When a sheet of NiIBr is calculated with GGA-PBEsol, the lattice constant a is 3.750 Å, the mean distance to the nearest neighbour is 2.578 Å, the height between the outermost atoms is 2.857 Å, the shortest distance from I to its first shell of neighbours is 2.644 Å and the longest distance from I to its first shell of neighbours is 2.644 Å.
When VWN2 (space group Pmn21) (+4.5% biaxial strain in the (001) plane) is calculated with r2SCAN meta-GGA, the lattice constant a is 3.201 Å, the lattice constant b is 5.571 Å, the lattice constant c is 5.284 Å, the density is 9.263 g/cm³, the mean distance to the nearest neighbour is 1.946 Å and the shortest distance from V to its first shell of neighbours is 1.920 Å.
When In$_{2}$Ga$_{2}$PAs$_{2}$Sb (space group Pmm2) (uniaxial [001] strain of -1.6%) is calculated with GGA-PBEsol, the lattice constant a is 4.212 Å, the lattice constant b is 8.440 Å, the lattice constant c is 5.844 Å, the density is 5.370 g/cm³, the mean distance to the nearest neighbour is 2.501 Å and the shortest distance from As to its first shell of neighbours is 2.490 Å.
When WSi$_{3}$C$_{4}$ (space group P3m1) is calculated with r2SCAN meta-GGA, the lattice constant a is 3.092 Å, the lattice constant c is 21.17 Å, the density is 5.988 g/cm³, the mean distance to the nearest neighbour is 1.913 Å, the shortest distance from Si to its first shell of neighbours is 1.887 Å and the longest distance from Si to its first shell of neighbours is 1.904 Å.
We ran r2SCAN meta-GGA on YAl2Si2 (space group P-3m1) (-1.2% uniaxial strain along [1-100]) and found that its lattice constant a is 4.145 Å, its lattice constant c is 6.632 Å, its density is 3.325 g/cm³, its mean distance to the nearest neighbour is 2.576 Å, its shortest distance from Al to its first shell of neighbours is 2.482 Å and its longest distance from Al to its first shell of neighbours is 2.517 Å. In the lab, unstrained YAl2Si2 (P-3m1) shows a = 4.195, c = 6.581 Å (diffraction).
When WAg (space group Cmme) is calculated with DFT-LDA, the lattice constant a is 3.119 Å, the lattice constant b is 4.394 Å, the lattice constant c is 9.190 Å, the density is 15.39 g/cm³ and the mean distance to the nearest neighbour is 2.688 Å.
When Co$_{2}$Pt$_{3}$Si$_{10}$ (space group I4/mmm) (under biaxial strain of +1.2% in the (001) plane) is calculated with r2SCAN meta-GGA, the lattice constant a is 3.906 Å, the lattice constant c is 28.64 Å, the density is 7.478 g/cm³, the mean distance to the nearest neighbour is 2.381 Å, the shortest distance from Si to its first shell of neighbours is 2.326 Å and the longest distance from Si to its first shell of neighbours is 2.762 Å.
When ZrMoN$_{2}$ (space group P6$_{3}$/mmc) (pressurized to 4 GPa) is calculated with GGA-PBEsol, the lattice constant a is 2.941 Å, the lattice constant c is 11.46 Å, the density is 8.326 g/cm³, the mean distance to the nearest neighbour is 2.197 Å and the mean distance from the Zr site to its 6 nearest neighbours is 2.273 Å.